Computed values

cubic perovskite lead zirconium oxide, at 6 GPa | LDA | computed lowest direct band-gap energy E_dir 2.365 eV
AlB2N3 (No. 36), at 12 GPa | optB88-vdW | electron effective mass m* 0.90 m_e
RbCl (Pm-3m), -2.4% biaxial strain in the (110) plane | PBEsol (remark: without LO-TO splitting) | highest Γ-point phonon frequency 127 cm^-1 [experiment: RbCl (Fm-3m): highest zone-centre phonon 118 cm⁻¹ (film, far-infrared transmission)]
MnS2O6 (No. 14) | r2SCAN | maximum local spin moment 4.460 Bohr magnetons
HfZrC2 (R-3m), +3.38% shear strain between [1-100] and [11-20] | PBEsol | computed band gap Eg 0.00 eV
TiTa8AlC6 (No. 187), -3% uniaxial strain along [11-20], other dimensions held | PBE | σ (uniaxial, tension positive) -14.02 GPa
ordered W0.75Mo0.25Se2 (No. 25), +1.6% uniaxial strain along [100] | GFN1-xTB (tight binding) | orientationally averaged effective hole mass (harmonic average) 0.716 m_e | strain energy per atom 2.356 meV/atom | σ (uniaxial, tension positive) 2.443 GPa
SnGe4S5 (I4/mmm) | r2SCAN (remark: doubtful: it includes the strain energy of another functional's geometry) | ΔHf -0.19 eV atom⁻¹